At the DFT-r2SCAN level, Ta2Nb3VC3 (P3m1, No. 156) shows a cell volume per atom of 13 Å^3/atom.

According to DFT-HSE06, Sr2CuAg (P4/mmm) has a cell volume per atom of 30 Å^3/atom.

According to DFT-r2SCAN, Hf3NbBi2P2 (P3m1, No. 156) has a cell volume per atom of 21 Å^3/atom.

At the PET-MAD-S 1.6 (machine-learned potential) level, ScTlGeCl6 (P312, No. 149) shows a cell volume per atom of 31 Å^3/atom.

At the vdW-DF-cx level, Mg2ZnAs2 (P3m1, No. 156) shows a cell volume per atom of 20 Å^3/atom.

At the MS1 level, Ti2Nb3Fe (R-3m, No. 166) shows a cell volume per atom of 17 Å^3/atom.

Experiment gives LaSF (P4/nmm) a volume of 19.09 Å³/atom (diffraction). According to DFT-r2SCAN, PbFCl-type LaSF has a cell volume per atom of 19 Å^3/atom.

According to DFT-HSE06, FeCo4 (R-3m, No. 166) has a cell volume per atom of 12 Å^3/atom.

At the DFT-r2SCAN level, Mg2SnZn2Te5 (Imm2, No. 44) shows a cell volume per atom of 34 Å^3/atom.

According to SevenNet-l3i5 (machine-learned potential), Rb2MnGeS4 (I-42m, No. 121) has a cell volume per atom of 27 Å^3/atom.

Experiment gives BeCl2 (Ibam) a volume of 22.58 Å³/atom (diffraction). At the MS-B86bl level, BeCl2 (I-42d, No. 122) shows a cell volume per atom of 23 Å^3/atom.

According to DFT-PBEsol, PdAuIn2 (P-3m1, No. 164) (+3% biaxial strain in the (0001) plane) has a cell volume per atom of 22 Å^3/atom.

According to DFT-PBEsol, Sc4Ir2Au (R-3m, No. 166) has a cell volume per atom of 19 Å^3/atom.

At the SOGGA level, MgScPdNi (F-43m, No. 216) shows a cell volume per atom of 15 Å^3/atom.

Experimentally, unstrained Ba5P4 (Pnma) has a volume of 32.10 Å³/atom (diffraction). At the vdW-DF2 level, Ba5P4 (Cmce, No. 64) (-1.5% biaxial strain in the (001) plane) shows a cell volume per atom of 34 Å^3/atom.

Measurements on HgSe (F-43m) find a volume of 28.07 Å³/atom (diffraction). At the MACE-MPA-0+D3(BJ) (machine-learned potential) level, cinnabar-type HgSe shows a cell volume per atom of 26 Å^3/atom.